Within r²SCAN, Na3TaTe4 (P-43m) is found to have a crystal density of 2.93 g/cc, an energy above the convex hull of competing phases of 41 meV per atom and a cohesive energy per atom of 3.29 eV atom⁻¹. SrLa2Al2O7 (I4mm) was studied in r2SCANh, where its formation energy per atom equals -3.54 eV atom⁻¹. Within r²SCAN, EuThIr4 (F-43m) is found to have an atomic volume of 18.6 A^3/atom. FeCrO4Br (Imm2) was studied in r2SCAN+U+rVV10, where its calculated E_g^dir equals 1.37 eV. CdMnO3 (R-3) was studied in PBE, where its magnetization M equals 0.00 Bohr magnetons per atom. AgNiF3 (Cmcm) was studied in r2SCAN+U, where its formation energy per atom equals -1.86 eV atom⁻¹. Within r²SCAN, NaTiF4 (Pbcn) is found to have a formation energy per atom of -3.47 eV atom⁻¹. Within r²SCAN, K6Hg5O8 (C2/m) is found to have a magnetization M of 0.00 Bohr magnetons per atom. BaSr3SiI4 (C2/m) was studied in r2SCAN+rVV10, where its crystal density equals 4.14 g/cc, its energy above the convex hull of competing phases equals 47 meV per atom and its cohesive energy per atom equals 3.57 eV atom⁻¹. ScAlF6 (Fm-3m) was studied in G0W0 from r2SCAN, before the exciton, where its calculated G0W0 band gap without excitonic effects equals 12.44 eV. cubic Ca3AsN was studied in PBEsol, where its atomic volume equals 20.8 A^3/atom. Experiment gives Ca3AsN (Pnma) a volume of 21.59 Å³/atom (diffraction). Within HSE06, Ba2FeWO6 (Fm-3m) is found to have an atomic volume of 13.5 A^3/atom. Experiment gives Ba2FeWO6 (Fm-3m) a volume of 13.46 Å³/atom (diffraction). ScCo4As2 (P4_2/mnm) was studied in r²SCAN, where its crystal density equals 7.63 g/cc, its energy above the convex hull of competing phases equals 88 meV per atom, its cohesive energy per atom equals 4.52 eV atom⁻¹ and its density of states at the Fermi level equals 0.69 per eV per atom. VO2(M1) (P2_1/c) (no spin) was studied in r²SCAN, where its calculated band gap equals 0.33 eV. Experiment gives VO2 (P21/c) a band gap of 0.7 eV (300 K). Zr3Bi (I-4) was studied in PBE, where its crystal density equals 8.26 g/cc, its energy above the convex hull of competing phases equals -7 meV per atom, its cohesive energy per atom equals 5.54 eV atom⁻¹ and its density of states at the Fermi level equals 0.75 per eV per atom. MnZrO3 (R-3) was studied in r²SCAN, where its magnetization M equals 0.00 Bohr magnetons per atom.